| Crystal | Space group | Method | Remark | Room-temperature resistivity [μΩ cm] | expt. |
|---|---|---|---|---|---|
| Hf5BN4 | R-3m | r2SCAN | - | 28 | - |
| Hf6N | P-31m | r2SCAN | - | 85 | - |
| Nd5Sb3 | P63/mcm | r2SCAN | - | 71 | - |
| Hf2ZrC3 | P-3m1 | PBEsol | - | 15 | - |
| Ni3Sc2P4 | P-4m2 | r2SCAN | - | 30 | - |
| Ba2CuZn | P63/mmc | r2SCAN | - | 48 | - |
| 1T-TiTe2 | P-3m1 | r2SCAN | relaxed again to a c axis 7% longer than its try's | 88 | resistivity = 439 μΩ cm (single crystal, 295 K) |
| Sn2Se3 | P-3m1 | r2SCAN | - | 124 | - |
| Ca2PtIn8 | P4/mmm | r2SCAN | - | 21 | - |
| Zr5N2 | C2/m | r2SCAN | - | 179 | - |
| Pd4LaTe2 | P42/mnm | r2SCAN | - | 95 | - |
| Ba2N | R-3m | PBEsol | - | 113 | resistivity = 160 μΩ cm (293 K, ideal resistivity) |
| InIrSc2 | Fm-3m | r2SCAN | - | 48 | - |
| CuScSi | P-62m | r2SCAN | - | 29 | - |
| Y5Ge4 | Cmce | r2SCAN | - | 110 | - |
| Pd2Th5 | C2/c | r2SCAN | - | 157 | - |
| Pd3RhSb8 | P2/m | r2SCAN | - | 22 | - |
| B2 CdSr | - | r2SCAN | - | 20 | - |
| AlMoSi | P3212 | r2SCAN | - | 47 | - |
| Zr2BBr2 | R-3m | r2SCAN | - | 33 | - |
| Nb3Se2 | I4/mmm | PBEsol | - | 24 | - |
| MgHo2Ge2 | P4/mbm | r2SCAN | - | 34 | - |
| Sc4S3 | Cmmm | r2SCAN | - | 47 | - |
| Al3Ni2La5 | Cmcm | PBEsol | - | 191 | - |
| NaCl-type NdSe | - | PBEsol | - | 25 | resistivity = 60 μΩ cm (NaCl type) |
| Hf4GaC2 | Cmcm | PBEsol | - | 32 | - |
| Sn3Zr5O | P63/mcm | r2SCAN | - | 74 | - |
| ZnPdDy | P-62m | r2SCAN | - | 54 | - |
| HfGa2-type Al2Ti | - | r2SCAN | - | 17 | - |
| MoHfN | P4/nmm | r2SCAN | - | 16 | - |
| SmAg2Zn3 | P6/mmm | r2SCAN | - | 22 | - |
| Al7Ag4Ca3 | C2/m | r2SCAN | - | 27 | - |